First-principles data

## cubic gallium nitride
hybrid DFT (HSE06) results
computed least direct gap: 3.05 eV
experimental value: band gap 3.23 eV (cubic, 300 K)

## ZnVP2S6 [C2]
hybrid DFT (HSE06) results
computed least direct gap: 3.05 eV

## AlGeTe3 [R-3]
hybrid DFT (HSE06) results
computed least direct gap: 1.83 eV

## iron tungstate [P-1]
hybrid DFT (HSE06) results
computed least direct gap: 2.62 eV
density: 7.47 g/cm³
energy above competing phases: -69 meV/atom
experimental value: FeWO4 (ferberite, P2/c): density 7.51 g/cm³

## SnGeTe2 [R-3m]
hybrid DFT (HSE06) results
computed least direct gap: 0.46 eV
computed band gap with spin-orbit coupling: 0.18 eV

## Sr2BiIrO6 (strontium bismuth iridium oxide) [R-3]
DFT (r2SCAN) results
computed least direct gap: 0.32 eV

## Cu2InBS4 [I-42m]
hybrid DFT (HSE06) results
computed least direct gap: 1.40 eV

## Ag2CdGeS4 [Pmn21]
hybrid DFT (HSE06) results
computed least direct gap: 1.78 eV
experimental value: Ag2CdGeS4 (orthorhombic, Pna2_1, Pna21): band gap 2.32 eV

## barium dititanate [Pnma]
hybrid DFT (HSE06) results
computed least direct gap: 4.74 eV
computed band gap with spin-orbit coupling: 4.53 eV
experimental value: BaTi2O5 (C2): band gap 3.4 eV (single crystal, optical absorption edge)

## MgMnTe2 (magnesium manganese telluride) [P-4m2]
hybrid DFT (HSE06) results
computed least direct gap: 3.25 eV
computed band gap with spin-orbit coupling: 3.07 eV

## Zn5SeS4 [I-4m2]
hybrid DFT (HSE06) results
computed least direct gap: 3.05 eV

## AlCrSbO6 [P42nm]
hybrid DFT (HSE06) results
computed least direct gap: 2.34 eV
density: 5.56 g/cm³
energy above competing phases: 38 meV/atom

## Zn3In2O6 (zinc indium oxide) [P1]
hybrid DFT (HSE06) results
computed least direct gap: 2.43 eV
computed band gap with spin-orbit coupling: 2.41 eV
experimental value: Zn3In2O6 (lamellar, wurtzite-type ZnO slabs interspersed with InO3 lamella, R-3m): band gap 2.6 eV

## As2TeSe2 [Pmn21]
hybrid DFT (HSE06) results
computed least direct gap: 2.45 eV

## K2NaAs (potassium sodium arsenide) [P63/mmc]
hybrid DFT (HSE06) results
computed least direct gap: 0.80 eV

## MgGa2GeN4 [Pmn21]
hybrid DFT (HSE06) results
computed least direct gap: 3.68 eV